First-principles data

Compound & Symmetry & Method & Volume [Å³ per atom] & observed \\
\hline
LiNiPO4 & Pnma & PBE+U & 10.3 & volume = 9.81 Å³/atom (diffraction) \\
intermetallic HoRh2 & Fd-3m, #227 & PBEsol & 17.0 & volume = 17.06 Å³/atom (diffraction) \\
A15 SnV3 & Pm-3n, #223 & vdW-DF3-opt2 & 14.9 & volume = 15.39 Å³/atom (diffraction) \\
defect chalcopyrite mercury gallium selenide & I-4, #82 & RPBE & 28.7 & - \\
half-Heusler TiCoSb & F-43m & AM05 & 16.4 & - \\
211 MAX phase vanadium aluminum carbide & - & PBE & 12.0 & - \\
1T-tin diselenide & P-3m1, #164 & optB88-vdW & 26.8 & volume = 25.74 Å³/atom (diffraction) \\
cassiterite (tin dioxide) & - & HSE06+D3 & 11.8 & volume = 11.91 Å³/atom (diffraction) \\
Sr2V3O18Se5 & Pnma, #62 & revPBE+D3 & 14.5 & volume = 14.57 Å³/atom (293 K, diffraction) \\
cristobalite-type boron phosphate & I-4, #82 & rev-vdW-DF2 & 10.5 & volume = 10.38 Å³/atom (diffraction) \\
tetragonal FeTe & P4/nmm & vdW-DF3-opt2 & 21.0 & FeTe (P63/mmc): volume = 17.67 Å³/atom (diffraction) \\
calcium magnesium silicide & Pnma, #62 & vdW-DF2 & 23.5 & volume = 22.93 Å³/atom (296 K, diffraction) \\